intermetallic TiAgAl (space group P3m1), cell parameters taken from TiCuAl / PBE / compression modulus: 168 GPa
Ag3Co (space group Imm2), on the lattice of Ru3Co / LDA / DOS within ~0.2 eV of EF: 0.809 states/eV per atom / mean Fermi velocity ⟨vF⟩: 2.980 10⁵ m/s / spin polarisation near the Fermi level: -57.19 % / max. atomic spin moment ms: 1.241 μ_B
intermetallic CoFe (space group Cmmm), uniaxial strain ∥ [100]: +4.5% / LAK / DOS within ~0.2 eV of EF: 0.455 states/eV per atom / mean Fermi velocity ⟨vF⟩: 6.095 10⁵ m/s / spin polarisation near the Fermi level: -48.17 % / max. atomic spin moment ms: 2.871 μ_B [measured: unstrained Fe0.5Co0.5 (B2, Pm-3m): ordered moment 3 μB (for Fe, ordered alloy, approximate value, polarised neutron diffraction)]
ordered Mg0.5Zn0.5O (space group P4/mmm), +3% (001) biaxial strain / vdW-DF-cx / theoretical E_gap: 1.32 eV [measured: Mg0.5Zn0.5O (alloy, P63mc): band gap 4.5 eV (film)]
ZrSi5C4Ge2 (space group Pmm2) / PET-OMat-S (machine-learned potential) / G_Hill: 38.91 GPa / VRH-averaged elastic modulus E: 106.2 GPa
Si2CGe (space group P-4m2), -1% (001) biaxial strain / PBE / unit-cell edge length a: 3.416 angstrom / length of lattice vector c: 5.169 angstrom / density: 3.876 g/cm³ / mean distance to the closest neighbouring atom: 2.068 angstrom / minimum first-shell coordination distance d_min of C: 1.982 angstrom / largest C–ligand distance in the first coordination shell: 1.982 angstrom
zincite (ZnO), +3.6% shear deformation between [0001] and [11-20] / PBEsol / strain energy: 1.704 meV atom⁻¹ / shear stress τ: 1.285 GPa
BiScO3 (space group P3m1) / WC / theoretical E_gap: 1.36 eV
PbZnSeTe (space group P3m1) / PET-MAD-S 1.6 (machine-learned potential) (remark: without LO-TO splitting) / top zone-centre optical mode: 182 1/cm
hafnium cobalt silicide (HfCoSi) (space group F-43m), -2.25% (110) biaxial strain / PET-OMat-S (machine-learned potential) / V/N: 15.7 Å³ per atom
chromium fluoride (Cr2F5) (space group C2/c) / PBE / unit-cell edge length a: 8.058 angstrom / length of lattice vector b: 7.517 angstrom / length of lattice vector c: 7.209 angstrom / density: 3.537 g/cm³ / mean distance to the closest neighbouring atom: 1.940 angstrom / cell angle beta (conventional cell): 121.2 deg [measured: a = 7.773, b = 7.54, c = 7.44 Å (single crystal, 295 K, single-crystal diffraction, on the paper's own axes)]
tantalum niobium nitride (TaNb5N6) (space group Pmm2), +0.5% (100) biaxial strain / PET-OMat-S (machine-learned potential) / V/N: 11.2 Å³ per atom